DFT results

* B4P2AsSb (P-4m2), -3% uniaxial strain along [001]: HSE computed smallest direct gap 1.341 eV
* TlIn3H4Se4 (P1): HSE06+D3(BJ) computed smallest direct gap 1.916 eV, hole mass (harmonic mean over directions) 1.499 m_e
* InGaSSe (P63mc): HISS computed smallest direct gap 2.012 eV
* MgHgTeSe (Cm): B1WC computed smallest direct gap 1.329 eV
* Au2ZnSiS4 (Pmn21), -3.6% (001) biaxial strain: r²SCAN computed smallest direct gap 1.743 eV
* C5H3ClN2O2 (P1), at 4 gigapascals: r2SCAN+D3(BJ) computed smallest direct gap 2.727 eV
* PdV2O6 (C2/m): HSE computed smallest direct gap 2.765 eV
* HgGa4P4Te (R3m), cell parameters taken from HgGa4P4Se: r²SCAN (remark: doubtful: the gap is so narrow that the bands may be crossed or inverted) computed smallest direct gap 0.123 eV
* ordered ZnS0.25Se0.75 (Cm): r²SCAN computed smallest direct gap 2.015 eV
* Ba2Nb2O7 (C2/m), at 12 GPa: HSE computed smallest direct gap 4.494 eV
* RbK2H2F (I4/mmm), -0.75% (001) biaxial strain: optB88-vdW computed smallest direct gap 3.909 eV
* wurtzite BeTe (P63mc), +0.75% biaxial strain in the (11-20) plane: DD-RSH-CAM computed smallest direct gap 3.662 eV [experiment: unstrained BeTe (zinc blende, F-43m): smallest direct gap = 4.1 eV (300 K, optical reflection)]
* KH (P63/mmc): RS-DDH computed smallest direct gap 6.071 eV
* ScSi2NbO8 (I-4m2): LAK computed smallest direct gap 3.614 eV
* Al4P2AsSb (Pmm2), at 1.5 GPa: PBE0-1/3 computed smallest direct gap 2.434 eV
* NbCoSi (F-43m), +4.5% uniaxial deformation along [111]: LDA computed smallest direct gap 0.904 eV
* MgHgS2 (P3m1): HSE computed smallest direct gap 1.464 eV
* BaNiO3 (P63mc): HSE computed smallest direct gap 3.282 eV
* Ba4AsI5 (C2/m): LDA computed smallest direct gap 1.574 eV
* Ba2SiO4 (I4/mmm): DD-RSH-CAM computed smallest direct gap 6.084 eV
* BaAg2TiF8 (P2/m), +1.5% (100) biaxial strain: HSE computed smallest direct gap 3.936 eV
* GaS (R-3m), shear strain of +1.5% between the [11-20] and [0001] directions: DD-RSH-CAM computed smallest direct gap 3.101 eV [experiment: GaS (3-layer polytype, R-3m): band gap = 2.55 eV (film, room-temperature photoluminescence)]
* BaZrO3 (I4/mcm), (001) biaxial strain, ε_∥ = +3%, ε_⊥ = 0: DSH computed smallest direct gap 5.694 eV [experiment: unstrained BaZrO3 (cubic perovskite, Pm-3m): smallest direct gap = 5.3 eV (Gamma-Gamma)]
* Ba2YAsO6 (Fm-3m): GW (G₀W₀@HSE06) computed smallest direct gap 6.299 eV